Ca2La2Zn (Cmcm)
functional: optB88-vdW
atomic volume: 33.9 A^3/atom

orthorhombic silver(I) dicyanamide (Cmcm)
functional: MACE-MPA-0+D3(BJ) (machine-learned potential)
remark: doubtful: it relaxed to a cell whose proportions differ from the given one's by over 8%
atomic volume: 15.3 A^3/atom
lab value: AgC2N3 (Pnma): volume = 14.53 Å³/atom (diffraction)

ZrPdCuSn (F-43m)
functional: r2SCAN
atomic volume: 17.2 A^3/atom

orthorhombic Zr3Ga5 intermetallic (Pmmm)
functional: r2SCAN
atomic volume: 18.0 A^3/atom

hexagonal tungsten silicide
functional: HSE06
atomic volume: 13.3 A^3/atom
lab value: WSi2 (I4/mmm): volume = 13.48 Å³/atom (diffraction)

B33 NiTi
functional: r2SCAN
atomic volume: 13.5 A^3/atom
lab value: NiTi (P21/m): volume = 13.70 Å³/atom (diffraction)

tetragonal lutetium nitride (Lu2N) (I41/amd)
functional: PBEsol
atomic volume: 18.0 A^3/atom

tetragonal strontium iridium aluminum silicide (Sr2Ir2AlSi) (P4mm), (001)-plane biaxial strain: -4.5%
functional: TM
atomic volume: 22.8 A^3/atom

tetragonal Y2ZnIn intermetallic (P4/mmm), +1.2% [001] uniaxial strain
functional: MACE-MPA-0 (machine-learned potential)
atomic volume: 24.9 A^3/atom

tetragonal Mg2SiTe4 (I-42m)
functional: SevenNet-0 (machine-learned potential)
remark: doubtful: it relaxed to a cell whose proportions differ from the given one's by over 8%
atomic volume: 34.2 A^3/atom

tetragonal lanthanum palladium arsenide (LaPdAs) (I41md)
functional: r2SCAN
atomic volume: 22.8 A^3/atom

orthorhombic tantalum hafnium molybdenum phosphide (Ta2HfMoP4) (Pmm2)
functional: PBEsol
atomic volume: 15.6 A^3/atom